DFT results

[r2SCAN, at 300 K with vibrations] copper metaborate (CuB2O4) (space group #122): phonon-corrected volume V at 300 K from the r2SCAN meta-GGA = 8.94 Å3/atom; vs lab value: volume = 8.90 Å³/atom (diffraction)
[r2SCAN, at 300 K with vibrations] La4Ir6O19 (space group #197): phonon-corrected volume V at 300 K from the r2SCAN meta-GGA = 12.97 Å3/atom
[r2SCAN, at 300 K with vibrations] Ba4Re6O19 (space group #197): phonon-corrected volume V at 300 K from the r2SCAN meta-GGA = 14.39 Å3/atom
[r2SCAN+rVV10, at 300 K with vibrations] Ta2Fe4ZnSi (space group #123): phonon-corrected volume V at 300 K from the r2SCAN meta-GGA = 12.25 Å3/atom
[r2SCAN, at 300 K with vibrations] sodalite-type Mg4P6N12S: phonon-corrected volume V at 300 K from the r2SCAN meta-GGA = 12.47 Å3/atom; vs lab value: volume = 12.37 Å³/atom (diffraction)
[r2SCAN, at 300 K with vibrations] ZrSn3O8 (space group #47): phonon-corrected volume V at 300 K from the r2SCAN meta-GGA = 12.40 Å3/atom
[r2SCAN, at 300 K with vibrations] MgNiO3 (space group #148): phonon-corrected volume V at 300 K from the r2SCAN meta-GGA = 9.40 Å3/atom
[r2SCAN+rVV10, at 300 K with vibrations] LiBiSe2 (space group #227): phonon-corrected volume V at 300 K from the r2SCAN meta-GGA = 24.55 Å3/atom